[PBEsol] TaNbO5 in Pmm2: V/N = 13.8 Å3/atom
[PBE] PtNi3Ge2Si2 in Pm, at 6 GPa: V/N = 13.3 Å3/atom
[PBEsol] LiMoSO in R3m, under an applied pressure of 5 GPa: V/N = 11.2 Å3/atom
[PET-OMat-S (machine-learned potential)] FePdPt2 in P4/mmm (remark: not the ground state): V/N = 14.8 Å3/atom
[PBEsol] cubic CoSe2 in Pa-3, +2% uniaxial strain parallel to [111]: V/N = 15.9 Å3/atom; vs measured: unstrained CoSe2 (Pa-3): volume = 16.76 Å³/atom (diffraction)
[PBE+D3(BJ)] 1T-PtSe2 in P-3m1, +1% uniaxial strain parallel to [0001]: V/N = 19.9 Å3/atom; vs measured: unstrained PtSe2 (P-3m1): volume = 20.18 Å³/atom (diffraction)
[PBEsol] In3Ga2Sb5 in R3m, (0001) plane strained biaxially by -0.75%: V/N = 31.9 Å3/atom
[r2SCAN] NaLaTi2O6 in P4/mmm: V/N = 11.7 Å3/atom
[rev-vdW-DF2] SnWS4 in P2/m: V/N = 21.0 Å3/atom
[PET-OMat-S (machine-learned potential)] TaNb3As2P2 in Cm, -2.4% uniaxial strain parallel to [010]: V/N = 16.8 Å3/atom
[PBEsol] VGe3 in Pm-3n, +2.4% uniaxial strain parallel to [111]: V/N = 15.7 Å3/atom
[PBEsol] Mn2SSe in C2/m: V/N = 17.2 Å3/atom
[PET-OMat-S (machine-learned potential)] Mn3Fe3Pb2 in P-6m2: V/N = 15.8 Å3/atom
[r2SCAN] Zn2SnSiO6 in R3, (0001) plane strained biaxially by -1.2%: V/N = 10.0 Å3/atom
[WC] SiC in P-6m2: V/N = 9.1 Å3/atom; vs measured: SiC (R3m): volume = 10.33 Å³/atom (diffraction)
[PBE] NiSi in Pmmn, +1.2% uniaxial strain parallel to [010]: V/N = 11.7 Å3/atom; vs measured: unstrained NiSi (Pnma): volume = 12.15 Å³/atom (diffraction)